Compound & Space group & Case & experimental value & Method & Remark & Result \\
\hline
(110) calcium hydroxide-II surface & - & - & - & r²SCAN & - & ionization potential (IP) 5.1 eV \\
Sc₂FeIr₅B₂ & P4/mbm & - & - & r²SCAN & - & net magnetization 0.5 μB/atom \\
ZrSiO4 & I41/amd & - & - & an optimally tuned hybrid (PBE-based, with a spin-orbit correction) & - & offset of the lowest direct gap above the band gap, calculated with the optimally tuned hybrid 0.30 eV \\
rock-salt sodium fluoride & - & - & - & r²SCAN & - & net magnetization 0.0 μB/atom \\
(111̄) Au₆InAl₂ surface & C2/c & - & - & r²SCAN & - & surface energy γ 0.8 J m-2 \\
orthorhombic BeSiN2 & Pna21 & interstitial Zn & - & r²SCAN & with one Be atom pushed out of its site & binding energy Eb of one inserted Zn atom -8.27 eV; insertion voltage for a single Zn atom -4.13 V; lattice volume expansion due to a single zinc interstitial 14.8 Å3 \\
Sb₂TeSe₂ & R3m & - & - & HSE & - & calculated energy band gap 0.5 eV \\
MgRh₃In₃ & R3̄m & - & - & r²SCAN+rVV10 & - & shear elastic modulus 57 GPa; elastic modulus (E) 151 GPa \\
(0001) ScIn₂S₄ surface & R3̄m & - & - & rev-vdW-DF2 & - & surface energy γ 0.1 J m-2 \\
CdSiAsP & I2₁2₁2₁ & - & - & r²SCAN & - & V/N 22 Å³ per atom \\
beta-TaON & P21/c & interstitial H & - & the study of a defect in HSE06 (with r²SCAN+rVV10's lattice and size correction) & - & HSE06 defect acceptor level above the VBM 2.88 eV; ionisation energy of the defect's deepest level with respect to the nearer band edge (HSE06) 0.26 eV; HSE06 donor ionisation energy of interstitial hydrogen (level below EC) 0.26 eV; HSE06 formation energy of H_i⁺ at the VBM (H₂ gas reference) -0.77 eV \\
alpha-titanium aluminum carbide 312 & - & Ga as a dilute alloying solute & - & r²SCAN & - & Ga solution energy E_sol -0.99 eV; enthalpy of dissolution per Ga atom at saturation 0.05 eV; volume change per Ga solute atom -0.4 Å3 \\
CsLi₂Cl₃ & Pbcn & - & - & r²SCAN & - & V/N 26 Å³ per atom \\
Pd7Au4Hg & P-1 & - & - & r²SCAN & - & shear elastic modulus 44 GPa; elastic modulus (E) 121 GPa \\
PdCu₅ & Cmmm & - & - & r²SCAN & - & density 9.72 g/cm^3; formation energy with respect to competing phases 2 meV per atom; atomisation energy per atom 3.99 eV per atom; D(EF) 0.29 per eV per atom \\
divanadium carbide (V₂C) & P3̄m1 & - & V2C (Pbcn): volume = 10.99 Å³/atom (diffraction) & GGA-PBEsol & - & V/N 11 Å³ per atom \\
Li₆Mn₂O₇ & C2/c & - & - & r²SCAN+U & - & density 3.46 g/cm^3; formation energy with respect to competing phases 54 meV per atom \\
Ti4N3 & C2/m & (31-1) surface, slab: large & - & BEEF-vdW, on RPBE's structures & - & O adsorption energy (BEEF-vdW) -2.778 eV \\
Ta3O6N & Cm & - & - & r²SCAN+rVV10 & - & vertical energy gap from the conduction band edge to the next band up 0.47 eV; smallest energy separation to the next band among states near the valence band maximum 0.13 eV; smallest principal effective mass of holes 1.56 m_0; maximum eigenvalue of the hole effective-mass tensor 18.74 m_0; depth of the highest opposite-spin valence state below the valence band maximum 0.00 eV; vertical energy spacing from the valence band edge to the next band below 0.34 eV \\
Mg₁₃Pt₂ & P1̄ & - & - & r²SCAN & - & formation energy per atom -0.3 eV per atom \\
monoclinic CuF2 & P21/c & - & formation enthalpy = -128.8 kcal/mol (single crystal, 298.15 K, fluorine combustion calorimetry) & r²SCAN & - & formation energy per atom -1.8 eV per atom \\
MgHf₃N₄ & Pm3̄m & - & - & r²SCAN & - & B0 260 GPa \\
Mn8Si2B3 & Pmmn & - & - & r²SCAN & - & V/N 11 Å³ per atom \\
Cu₂MgSiTe₂S₂ & C2 & - & - & DD-r²SCANH with spin-orbit coupling & - & calculated energy band gap 2.3 eV \\
Y₄Te₂Se & R3̄m & - & - & r²SCAN & - & shear elastic modulus 32 GPa; elastic modulus (E) 81 GPa \\
CaY₂S₄ & Pnma & - & - & r²SCAN & - & V/N 24 Å³ per atom \\
Tl₂Cu₂SnTe₄ & Fmm2 & - & - & derived from HSE06, and from the study of doping limits (r²SCAN+rVV10, against HSE06's band edges) & - & separation of the n-type and p-type Fermi-level pinning energies 0.30 eV \\
(101) Pd₂B surface & Pnnm & - & - & RPBE & - & surface energy γ 1.3 J m-2 \\
(113) Y₂CoGe₄ surface & Amm2 & NSP calculation & - & r²SCAN & - & surface energy γ 1.1 J m-2 \\
Fe₂Ir & I4/mmm & - & - & r²SCAN & - & density 12.99 g/cm^3; formation energy with respect to competing phases 10 meV per atom; atomisation energy per atom 5.64 eV per atom; D(EF) 0.50 per eV per atom \\
SrAg₄Ga₂ & I4/mmm & - & - & r²SCAN+rVV10 & - & V/N 19 Å³ per atom \\
Mg₄PdIn₈Sn₃As₁₆ & I4̄m2 & - & - & r²SCAN & - & V/N 28 Å³ per atom \\